Calculated properties

Q: What does rVV10 give for C6H6Se4 (P21) (pressure: 1 GPa)?
A: The electron band mass is 2.39 mₑ.

Q: What does optB88-vdW give for Ga2Al5Sb7 (R3m)?
A: The m_h* (harmonic average over directions) is 0.123 mₑ.

Task: estimate the GW (G0W0 from HSE06) result for ordered Hf0.75Zr0.25O2 (Amm2) (biaxial ε_∥ = +1%, (001) plane).
Answer: calculated energy band gap 6.40 eV

Q: What does DFT-HSE06 give for Hf3Pd2Al3 (P-62m) (with the lattice vectors of Hf3Pd2In3)?
A: The calculated energy band gap is 0.00 eV.

Q: What does DFT-HSE06 give for NbMn2Te6 (C2/m) (biaxial ε_∥ = +1.6%, (010) plane)?
A: The calculated energy band gap is 0.00 eV.

Task: estimate the HSE06+D3 result for ZrSnTe4 (Cmc21) (under uniaxial strain of +1.5% in the [010] direction).
Answer: d_max from Te to its first coordination shell 3.076 Å

Q: What does r²SCAN+D3(BJ) give for C28H20N2O2S2 (P21/c) (at 0.5 GPa) (remark: doubtful: two programs disagree under rVV10)?
A: The cell parameter a is 5.427 Å and the unit cell dimension b is 11.28 Å.
In the lab, C28H20N2O2S2 (P21/c) shows a = 5.572 Å (single crystal, 123 K, single-crystal X-ray diffraction, on the paper's own axes).

Task: estimate the DFT-PBEsol result for Mg3VCo4 (R-3m).
Answer: DOS within ~0.2 eV of E_F 0.609 states/eV per atom

Q: What does SevenNet-l3i5 (machine-learned potential) give for Sc4Ta2O11 (P-1)?
A: The min. optical phonon freq. at Γ (imag. as negative) is 70.31 cm⁻¹.

Q: What does vdW-DF2 give for Sr2PdCd (P4/mmm)?
A: The DOS within ~0.2 eV of E_F is 0.634 states/eV per atom, the Voigt–Reuss–Hill shear modulus is 14.44 GPa, the Hill-averaged Young's modulus is 37.34 GPa, the second-order elastic constant C11 is 52.96 GPa, the second-order elastic constant C12 is 19.37 GPa and the second-order elastic constant C13 is 20.66 GPa.

Q: What does rev-vdW-DF2 give for C18H12Br4 (P-1)?
A: The calculated lowest direct band-gap energy E_dir is 1.321 eV.

Q: What does DFT-PBEsol give for NpSn3 (Pm-3m)?
A: The magnetic moment per atom is 0.00 μB/atom.